formula; symmetry; system; functional; remark; result
NaAg2O4; I41/a; -; DFT-r2SCAN; -; calculated band gap 0.0 eV
CuNbO3; R3c; ion: O, by: vacancy, directions: 3; r²SCAN+U (on a learned potential's structures, which DFT didn't relax again where its forces were small, with any size correction from that potential's own relaxations); -; migration barrier for O by vacancies in all three directions 0.62 eV
Cd2Zn4(NH2)3F9; Pmn21; -; DFT-HSE06; -; calculated band gap 4.6 eV
Ac₆PtI₁₀; P1̄; -; r²SCAN+rVV10; -; calculated band gap 0.4 eV
mazorite (Ba₃(PO₄)₂); -; -; DFT-r2SCAN; -; electronic permittivity by r2SCAN 3.11
ordered Ba₀.₅Sr₄Ca₀.₅Si₂Se₄; R3̄m; neutral vacancy on the Se sublattice (VSe); DFT-r2SCAN; -; change of the net moment by a vacancy 0.00 μB
Li3SbTe3; Pna21; -; DFT-HSE06; -; "calculated least direct gap 2.18 eV; calculated band gap with spin-orbit coupling 1.94 eV"
Cr3Nb9S16; P-3m1; -; DFT-r2SCAN; the magnetic order is undecided; net moment 0.1 μB/atom
CaAs₂O₆; P3̄1m; neutral vacancy on the O sublattice (VO); DFT-r2SCAN; -; change of the net moment by a vacancy 0.00 μB
Zr₆RuSb₂; P6̄2m; -; DFT-r2SCAN; -; calculated band gap 0.0 eV
Ga₂HfSe₂S₂; R3m; -; DFT-HSE06; -; calculated band gap 1.3 eV
Al23VTe12S24; P1; (010) surface; DFT-r2SCAN; -; surface energy 0.5 J/m2
KGd(CO₃)₂; C2/c; -; PBEsol ΔSCF, scaled to measurement; in a strongly distorted host; estimated energy of Ce³⁺'s lowest 4f-5d absorption 3.77 eV
TiTaN₂; P6₃/mmc; (101̄2) facet; DFT-r2SCAN; -; surface energy 2.0 J/m2
MgMo₆Se₈; P1̄; neutral vacancy on the Se sublattice (VSe), selenium-rich environment; DFT-r2SCAN; -; defect formation energy 2.8 eV
BaPdS; I4/mmm; -; DFT-r2SCAN; -; net moment 0.0 μB/atom